| formula | space group | case | functional | result | lab value |
|---|---|---|---|---|---|
| tetragonal LaNi2P2 | I4/mmm | at the lattice parameters of LaNi2Ge2 | DFT (PBEsol) | density of states within about 0.2 eV of the Fermi level 0.558 states/eV per atom | - |
| zincblende GaN | - | +3% biaxial strain parallel to (110), zero out-of-plane strain | DFT (PBEsol) | mean electron effective mass 0.13 m_e | unstrained GaN (zincblende, F-43m): electron mass = 0.15 m_e |
| HfSSe | - | sheet, -0.5% biaxial strain in its plane | HSE06@PBE | calculated smallest direct gap 2.551 eV | - |
| rhombohedral CoPtSi4 | R-3m | at the lattice parameters of CoNiSi4 | DFT (PBEsol) | density of states within about 0.4 eV of the Fermi level 0.177 states/eV per atom | - |
| VHfNbO6 | Cm | - | DFT (PBE) | formation energy -2.79 eV/atom | - |
| tetragonal CoNi2Al3 | P4/mmm | biaxially strained by +1% in the (001) plane | DFT (PBEsol) | strain normal to the (001) plane -1.068 % | - |
| HfNb2TiO8 | Cmm2 | +1.5% biaxial strain in the (010) plane | MACE-MPA-0 (machine-learned potential) | volume 12.3 Å³/atom | - |
| orthorhombic ordered In0.5Al0.5As0.5Sb0.5 | Pmm2 | biaxially strained by -1.5% in the (100) plane | PET-OMAD-S (machine-learned potential) | volume 27.9 Å³/atom | - |
| tetragonal MnSe | I-4m2 | biaxially strained by -3.6% in the (110) plane | DFT (PBE) | lattice constant a 4.171 Å; lattice constant c 5.508 Å; density 4.658 g/cm³; mean distance to the nearest neighbour 2.499 Å; shortest distance from Se to its first shell of neighbours 2.499 Å; longest distance from Se to its first shell of neighbours 2.499 Å | unstrained MnSe (Fm-3m): density = 5.45 g/cm³ |
| trigonal Cd2ZnSeTe2 | P3m1 | biaxially strained by +1.5% in the (0001) plane | r2SCAN meta-GGA | lowest optical phonon at the zone centre (negative if imaginary) 32.33 cm⁻¹ | - |
| rhombohedral W2MoN3 | R3 | - | DFT (PBEsol) | volume 11.5 Å³/atom | - |
| tetragonal RuNi | P4/mmm | [001]–[100] shear strain: +1.5% | DFT-LDA | lowest optical phonon at the zone centre (negative if imaginary) 184.1 cm⁻¹ | - |
| orthorhombic ZrCr6Ga6 | Immm | - | DFT (PBE) | largest spin moment on one atom 0.030 μB | - |
| rhombohedral PdFe | R-3m | - | DFT-LDA | net magnetic moment 1.56 μB/atom | Fe0.5Pd0.5 (alloy, Fm-3m): saturation moment per atom = 1.604 μB |
| 2H-GaSb | - | -1.5% strain applied along the [11-20] axis | DFT-LDA | energy relative to the unstrained cell 1.957 meV/atom; uniaxial stress, positive in tension -1.428 GPa | - |
| antifluorite Li2S | Fm-3m | +2% biaxial strain in the (001) plane, other dimensions held | MS2 | energy relative to the unstrained cell 3.445 meV/atom; mean in-plane stress, positive in tension 2.124 GPa | - |